Within r2SCAN, Fe1 P1 V1 (Pnma, #62) is found to have a mean atomic volume of 11.3 Å3/atom.
Within r2SCAN+U, Ba3 Fe2 O5 (Immm, #71) is found to have a D$_{calc}$ of 5.95 g/cm³ and a decomposition energy ΔE$_d$ (compound minus competing phases) of 19 meV per atom.
Within r2SCAN+rVV10, PuO$_2$(OH)$_2$·4H$_2$O (P1, #1) is found to have a mean atomic volume of 9.7 Å3/atom.
W2MoS (P4/nmm) was studied in r2SCAN+rVV10, where its heat of formation equals -0.15 eV per atom.
Within HSE06, Ga1 K1 S6 Sn2 (P1, #1) is found to have a computed minimum direct band gap of 3.06 eV.
Within r2SCAN, F1 Fe1 K2 S2 (P$\bar{3}$m1, #164) is found to have a D$_{calc}$ of 2.97 g/cm³, a decomposition energy ΔE$_d$ (compound minus competing phases) of 149 meV per atom and a cohesive energy of 3.71 eV per atom.
Br4 F2 K2 V1 (I4/mmm, #139) was studied in r2SCAN+U, where its largest site-resolved magnetic moment equals 0.75 Bohr magnetons, its net magnetization equals 0.00 T and its ferromagnetic stabilization energy relative to the lowest competing magnetic order equals -1 meV per magnetic atom.
Within r2SCAN+U, RbNaCr2O4 (R-3m) is found to have a largest site-resolved magnetic moment of 2.47 Bohr magnetons, a net magnetization of 0.00 T and a ferromagnetic stabilization energy relative to the lowest competing magnetic order of -2 meV per magnetic atom.
alpha-CrO(OH) (R3m, #160) was studied in r2SCAN, where its shear modulus G equals 52 GPa and its modulus of elasticity in tension equals 137 GPa.
Within r2SCAN+U+rVV10, Mn3TeCl4 (P3m1) is found to have a D$_{calc}$ of 3.82 g/cm³ and a decomposition energy ΔE$_d$ (compound minus competing phases) of 55 meV per atom.
Within r2SCAN, La2 O1 S2 (P2$_1$/c, #14) is found to have a net magnetization of 0.00 μB per atom.
Within HSE06, ScAl3C2O2 (P3m1) is found to have a computed energy gap of 1.24 eV.
Mo3 Sb7 (Im$\bar{3}$m, #229) was studied in r2SCAN, where its heat of formation equals 0.00 eV per atom.
Within r2SCAN+U, O3 V2 (P2$_1$/m, #11) is found to have a mean atomic volume of 13.2 Å3/atom. When O3 V2 (R-3c) is measured, the volume is 9.88 Å³/atom (diffraction).
Within r2SCAN, Li2 S4 W1 (P$\bar{4}$2c, #112) is found to have a mean atomic volume of 30.6 Å3/atom.
Within r2SCAN+U, MnTcI2Cl4 (C2) is found to have a D$_{calc}$ of 3.78 g/cm³.
Within r2SCAN+rVV10, FeOF (Pmn21) is found to have a computed energy gap of 1.83 eV.
Within r2SCAN+rVV10, Ti3C2O2 (P-3m1) is found to have a D$_{calc}$ of 4.45 g/cm³, a cohesive energy of 7.04 eV per atom and a Fermi-level density of states of 0.10 per eV per atom.
Within PBE, SrSeO3 (P21/m) is found to have a heat of formation of -1.89 eV per atom. As measured, SrSeO3 (phase not stated) has a formation enthalpy of -1051.8 kJ/mol (298.15 K, reaction calorimetry).
Ni1 S6 Sn3 (C2/m, #12) was studied in r2SCAN, where its computed energy gap equals 0.29 eV.
Within r2SCAN+rVV10, NiRhTe4 (C2/m) is found to have a net magnetization of 0.00 μB per atom.
Within a learned potential, on a structure that the potential relaxed and DFT didn't, BaRh4Si4 (I422) is found to have a mean atomic volume of the structure optimised with a machine-learned potential and not with DFT of 17.35 Å3/atom, an energy of formation ΔE$_f$ from a machine-learned interatomic potential at the geometry optimized with that potential rather than DFT of -0.665 eV per atom and a MLP-predicted formation energy with respect to competing phases for a structure relaxed by the MLP only, without DFT of 189 meV per atom.
Within r2SCAN, Li1 Pb2 Rh3 (P6/mmm, #191) is found to have a D$_{calc}$ of 10.04 g/cm³, a cohesive energy of 3.97 eV per atom and a Fermi-level density of states of 0.80 per eV per atom.
Ba3Zn2S5 (P21/m) was studied in r2SCAN, where its computed energy gap equals 2.30 eV.